At the r2SCAN level, Cs2Sn2Cl3Br3 (P4mm) (remark: doubtful: it includes the strain energy of another functional's geometry) shows an energy relative to the P-4m2 ordering of -1.196 meV atom⁻¹. At the PBE+U level, Na2Co2Si2O7 (Ama2) shows a net spin moment of 0.00 μB per atom. At the PBE+D3(BJ) level, gray selenium (Se) (biaxial ε∥ = -0.8%, (0001) plane) shows an E_strain of 0.380 meV atom⁻¹ and an average in-plane stress (tensile positive) of -0.255 GPa. At the r2SCAN level, GeSi2O6 (C222) (+2.4% biaxial strain in the (100) plane) shows a longest O bond length in the first coordination shell of 1.735 Å and a lattice strain Δd/d0 of the (100) planes of -2.340 %. According to GFN1-xTB (tight binding), Co2Ni3Si10 (C2/m) (+2% biaxial strain in the (001) plane) has a cell volume per atom of 14.5 Å³/atom. At the PBE level, In2GaAlN4 (Cm) (uniaxial strain ε = +2.25% along [100]) shows a longest N bond length in the first coordination shell of 2.200 Å and a mean ε_trans of -0.595 %. According to PBE, α-BiB3O6 (C2) has a frequency of the lowest Γ-point optical mode (negative values denote imaginary frequencies) of 109.7 cm⁻¹. According to r2SCAN, rock-salt RbBr (Fm-3m) (at 4 GPa) has a cell volume per atom of 34.7 Å³/atom. When RbBr (Fm-3m) at ambient pressure is measured, the volume is 40.65 Å³/atom (diffraction). According to r2SCAN, cubic AlN (F-43m) has a VRH Poisson's ratio of 0.243, a theoretical Vickers hardness (Hv, empirical model) of 19.82 GPa, a longitudinal wave speed cL in a polycrystal of 10.90 km/s, a speed of sound (shear waves, polycrystal) of 6.357 km/s and a Debye temperature from elastic wave velocities of 959.4 K. As measured, AlN (P63mc) has a Poisson's ratio of 0.238 (ceramic, hot pressed, 2 um grains, 1% voids), a Knoop hardness of 1230 kgf/mm² (100 g load) and a longitudinal speed of sound of 10.7 km/s (ceramic, density 3.23 g/cm3). As measured, AlN (wurtzite, P63mc) has a transverse speed of sound of 6333 m/s and a Debye temperature of 950 K (0 K, calorimetric). According to rev-vdW-DF2, h-BN (P63/mmc) (-3% uniaxial strain along [11-20], other dimensions held) has a mean nearest-neighbour distance of 1.422 Å, a d_min(B–first shell) of 1.422 Å and a longest B bond length in the first coordination shell of 1.439 Å. At the PBEsol level, Li3Ti2Ir3B (R3m) (in the unit cell of Li3Zr2Ir3B) shows a net spin moment of 0.03 μB per atom. According to PBEsol, Sn3C2Ge (I-4m2) (uniaxial strain ε = -0.75% along [110]) has an average DOS within approximately ±0.2 eV of the Fermi level of 0.123 states/eV per atom, an E_strain of 0.335 meV atom⁻¹ and a uniaxial normal stress (compression negative) of -0.728 GPa. According to LDA, Na2SO (P-6m2) (at 5 gigapascals) has a cell volume per atom of 14.6 Å³/atom. According to PBEsol, Tl3VSe4 (I-43m) ((001) biaxial strain, ε∥ = -4.5%, ε⊥ = 0) has a mean nearest-neighbour distance of 2.554 Å, a d_min(Se–first shell) of 2.267 Å and a longest Se bond length in the first coordination shell of 2.267 Å. At the rev-vdW-DF2 level, WMo2VSe8 (Pmm2) shows a ΔEf of -0.65 eV/atom. At the PBEsol level, TiAl3-type TaGa3 shows a cell volume per atom of 15.4 Å³/atom. When it is measured, the volume is 16.05 Å³/atom (diffraction).